First-principles data

orthorhombic TiCsOSe [Pmm2] | SevenNet-0 (machine-learned potential) | shear modulus (Hill average) 9.16 GPa | Young's modulus (Hill average) 25.32 GPa | Poisson's ratio (Hill average) 0.382 | longitudinal speed of sound in a polycrystal 3.398 km/s | transverse speed of sound in a polycrystal 1.486 km/s | elastic Debye temperature 165.3 K
monoclinic ZnMg7O8 [P2/m] | DFT-PBEsol | electron effective mass 0.34 electron masses
orthorhombic Cd3SnSe3Te [Pmmm] | DFT-r2SCAN (remark: doubtful: it includes the strain energy of another functional's geometry) | formation energy -0.5 eV per atom
orthorhombic NbTaK2O6 [Amm2] | GW (G0W0@PBEsol) | calculated smallest direct gap 3.246 eV
trigonal Al2AsP [P3m1], +1.5% biaxial strain in the (10-10) plane | SevenNet-0 (machine-learned potential) | volume 23 Å³ per atom
LiNbO3 [P21/c] | DFT (LDA) | calculated band gap 3.3 eV; vs experimental value: LiNbO3 (R3c): optical gap = 3.7 eV (298 K)
orthorhombic In3Ag3Sb2 [Pmm2] | TPSS (remark: doubtful: it includes the strain energy of another functional's geometry) | formation energy 0.1 eV per atom
hexagonal Ni4Ge3Si3 [P-6m2] | SevenNet-l3i5 (machine-learned potential) | formation energy -0.3 eV per atom
rhombohedral Ni3Co [R-3m] | EAM (force field) | bulk modulus 183 GPa
monoclinic Zr3Si3N8 [C2], at 8 GPa | HSE06@PBE | calculated smallest direct gap 2.810 eV
delta-Ga3Ni5, +2% uniaxial strain along [001], other dimensions held | PET-OMAD-S (machine-learned potential) | energy relative to the unstrained cell 3.459 meV/atom | uniaxial stress, positive in tension 4.915 GPa
hexagonal Zr3Si3P8 [P-6] | DFT-PBEsol | density of states within about 0.4 eV of the Fermi level 0.364 states/eV per atom
monoclinic ZrTa2CN2 [Cm], on the lattice of Ta2NbCN2 | vdW-DF | density of states within about 0.4 eV of the Fermi level 0.412 states/eV per atom
orthorhombic Zn3S2Se [C222] | MACE-MPA-0+D3(BJ) (machine-learned potential) | bulk modulus 77 GPa
monoclinic CoIn2Li3O6 [C2/m] | DFT-PBEsol (remark: doubtful) | hole mass (harmonic mean over directions) 4.827 m_e
Pb3MgNb2O9 [P-3m1] | HSE06@PBE | calculated smallest direct gap 4.113 eV; vs experimental value: Pb3MgNb2O9 (alloy, Pm-3m): band gap = 3.41 eV (spectroscopic ellipsometry)